First-principles data

Calculations on Co3Ir3W2 (#187) with PET-OMat-S (machine-learned potential) yield an elastic stiffness coefficient c44 of 139.2 GPa, a Poisson's ratio (Voigt–Reuss–Hill average) of 0.269, a polycrystalline longitudinal sound velocity of 5.432 km s⁻¹, an aggregate shear-wave velocity V_S of 3.052 km s⁻¹ and a Θ_D (elastic) of 425.8 K.
Calculations on SnCs2BrCl3I2 (#39) with PET-OMat-S (machine-learned potential) yield a frequency of the highest optical mode at Γ in the computed cell of 262.6 cm⁻¹ and an energy difference ΔE with respect to the Fmm2 ordered configuration of 2.941 meV per atom.
With r²SCAN, we obtain for Zn4Cd6SeSTe8 (P1) (-1% biaxial strain in the (001) plane) an average electron effective mass of 0.10 m_e.
Calculations on Ni2VTe6 (#12) (at p = 3 GPa) with rVV10 yield a volume of 24.4 A^3/atom.
With r²SCAN, we obtain for AlTi5 (#189) a volume of 16.9 A^3/atom.
Calculations on Mn2GdSi2 (#139) (under biaxial strain of -0.8% in the (001) plane) with optPBE-vdW yield a volume of 15.8 A^3/atom.
With PBEsol, we obtain for VNbHf2O8F2 (#8) (at p = 2 GPa) (remark: doubtful) a directionally averaged hole effective mass (harmonic mean) of 6.892 m_e.
With HSE06, we obtain for MoV5C4 (#83) an E_form of -0.38 eV atom⁻¹.
Calculations on HfZr3Se6Te2 (P3m1) (at 1.5 GPa) with rev-vdW-DF2 yield a volume of 25.2 A^3/atom.
Calculations on phenanthrene (C14H10) (at p = 1 GPa) with rVV10 yield a volume of 8.9 A^3/atom. In the lab, C14H10 (P21) at ambient pressure shows a volume of 10.09 Å³/atom (diffraction).
With rev-vdW-DF2, we obtain for VTe2 (P63mc) a mean density of states in a window of roughly ±0.2 eV centred on E_F of 0.664 states/eV per atom, a spin polarization around the Fermi energy of -1.25 % and a maximum atom-resolved spin moment of 0.782 Bohr magnetons.
With evGW0@PBEsol, we obtain for C10H16N2O8Pd (#1) (at p = 1 GPa) a calculated band gap E_g of 5.63 eV.